First-principles data

Compound & Space group & Case & Theory & Remark & Result & observed \\
\hline
CsMg4SbBi2 & P4/mmm & - & B3LYP & - & calculated widest gap in the density of states around E$_F$ 1.843 eV; calculated energy of the lowest unoccupied state relative to the highest occupied state 1.843 eV & - \\
cubic Ag$_3$NaS$_2$ & Fd$\bar{3}$m & - & r2SCANh & - & calculated widest gap in the density of states around E$_F$ 1.905 eV; calculated energy of the lowest unoccupied state relative to the highest occupied state 1.905 eV & - \\
In3Al3P5Sb & Cm & neutral Li interstitial, 36-atom cell & LDA & - & calculated widest gap in the density of states around E$_F$ 0.665 eV; calculated energy of the lowest unoccupied state relative to the highest occupied state 0.000 eV & - \\
orthorhombic ordered Ga$_{0.75}$Al$_{0.25}$N & Fmm2 & - & HISS+SOC & - & calculated widest gap in the density of states around E$_F$ 4.649 eV; calculated energy of the lowest unoccupied state relative to the highest occupied state 4.649 eV & Ga0.75Al0.25N (alloy, P63mc): band gap 3.95 eV (film, 106 nm, 300 K, spectroscopic ellipsometry) \\
rhombohedral magnesium hafnate (MgHfO$_3$) & R$\bar{3}$ & - & DD-r2SCANH & - & calculated widest gap in the density of states around E$_F$ 7.983 eV; calculated energy of the lowest unoccupied state relative to the highest occupied state 7.983 eV & - \\
orthorhombic BrI$_2$Li$_3$ & Imm2 & Se replacing I, 1 out of 18 & HSE06 & - & calculated widest gap in the density of states around E$_F$ 3.376 eV; calculated energy of the lowest unoccupied state relative to the highest occupied state 1.736 eV; net magnetic moment of the simulation cell (spin only) 1 μ_B; highest spin magnetic moment among all atomic sites 0.578 μ_B & - \\
cubic CrF$_6$La & Fm$\bar{3}$m & O replacing F, 1 out of 24 & HSE06 & doubtful & calculated widest gap in the density of states around E$_F$ 2.576 eV & - \\
monoclinic AsBePSn & Cc & Al replacing Be, 1 out of 8 & r²SCAN & - & calculated widest gap in the density of states around E$_F$ 0.986 eV; calculated energy of the lowest unoccupied state relative to the highest occupied state 0.000 eV & - \\
ilmenite lithium metaniobate & - & Ir replacing Li, 1 out of 8 & HSE06 & doubtful & calculated widest gap in the density of states around E$_F$ 2.349 eV & undoped LiNbO3 (R3c): optical gap 3.8 eV (single crystal, approximate, absorption edge at 330 nm) \\
cubic ordered Mg$_{0.75}$Cd$_{0.25}$S & P$\bar{4}$3m & Se replacing S, 1 out of 16 & HSE06 & - & calculated widest gap in the density of states around E$_F$ 3.623 eV; calculated energy of the lowest unoccupied state relative to the highest occupied state 3.623 eV & - \\
monoclinic Ca$_2$CrO$_6$Ta & C2/m & neutral Ca monovacancy, 40-site supercell & HSE06 & not the ground state; doubtful: the result may owe much to the strain of another method's geometry & calculated widest gap in the density of states around E$_F$ 1.562 eV; calculated energy of the lowest unoccupied state relative to the highest occupied state 0.627 eV & - \\
monoclinic AsCd$_3$Se$_3$Te$_5$Zn$_6$ & Cm & two solute atoms far from each other & HSE06 & - & calculated widest gap in the density of states around E$_F$ 1.274 eV; calculated energy of the lowest unoccupied state relative to the highest occupied state 0.000 eV & - \\
K2SrCd2O4 & C2/m & Rb substituting for K, 1 in 6 & LDA & - & calculated widest gap in the density of states around E$_F$ 1.352 eV; calculated energy of the lowest unoccupied state relative to the highest occupied state 1.352 eV & - \\
LiCa3SbO6 & R-3c & Na substituting for Ca, 1 in 12 & HSE06 & - & calculated widest gap in the density of states around E$_F$ 5.120 eV; calculated energy of the lowest unoccupied state relative to the highest occupied state 0.000 eV; net magnetic moment of the simulation cell (spin only) 1 μ_B; highest spin magnetic moment among all atomic sites 0.124 μ_B & - \\
monoclinic Ge$_3$O$_8$Ti & P2/m & neutral Ti monovacancy, 48-site supercell & DD-RSH-CAM & doubtful & calculated widest gap in the density of states around E$_F$ 1.930 eV & - \\
tetragonal AgC$_2$Cs & P4$_2$/mmc & Si replacing C, 1 out of 16 & DD-RSH-CAM & - & calculated widest gap in the density of states around E$_F$ 3.763 eV; calculated energy of the lowest unoccupied state relative to the highest occupied state 3.763 eV & - \\
monoclinic BF$_5$Zn & C2/c & - & r2SCAN+D4 & - & calculated widest gap in the density of states around E$_F$ 6.044 eV; calculated energy of the lowest unoccupied state relative to the highest occupied state 6.044 eV & - \\
tetragonal K$_4$O$_5$Rh & I4 & Fe replacing Rh, 1 out of 4 & HSE06 & - & calculated widest gap in the density of states around E$_F$ 1.518 eV; calculated energy of the lowest unoccupied state relative to the highest occupied state 1.518 eV; highest spin magnetic moment among all atomic sites 2.449 μ_B & - \\
monoclinic H$_4$I$_2$MgO$_2$ & C2/m & S replacing I, 1 out of 6 & DD-r2SCANH & doubtful & calculated widest gap in the density of states around E$_F$ 3.708 eV & - \\
tetragonal HgMg$_2$Te$_4$Zn & P$\bar{4}$m2 & Ga replacing Hg, 1 out of 4 & HSE06 & - & calculated widest gap in the density of states around E$_F$ 1.339 eV; calculated energy of the lowest unoccupied state relative to the highest occupied state 0.000 eV & - \\
triclinic Pt$_2$SSe$_7$Sn$_2$ & P1 & neutral S-on-Sn antisite defect, 36-site supercell & HSE12s & - & calculated widest gap in the density of states around E$_F$ 1.053 eV; calculated energy of the lowest unoccupied state relative to the highest occupied state 1.053 eV & - \\
B-Nb2O5 & C2/c & Re substituting for Nb, 1 in 8 & HSE06 & - & calculated widest gap in the density of states around E$_F$ 1.686 eV; calculated energy of the lowest unoccupied state relative to the highest occupied state 1.566 eV; net magnetic moment of the simulation cell (spin only) 2 μ_B; highest spin magnetic moment among all atomic sites 1.563 μ_B & Nb2O5 (phase not stated): band gap 3.4 eV (n-type) \\
orthorhombic Ca$_3$N$_3$Nb & Cmcm & neutral Ca monovacancy (5-fold site), 28-site supercell & HSE06 & doubtful & calculated widest gap in the density of states around E$_F$ 0.560 eV; net magnetic moment of the simulation cell (spin only) 0.000 μ_B & - \\
trigonal GaIn$_2$SSe$_2$ & P3m1 & - & HLE17 & - & calculated widest gap in the density of states around E$_F$ 1.014 eV; calculated energy of the lowest unoccupied state relative to the highest occupied state 1.014 eV & - \\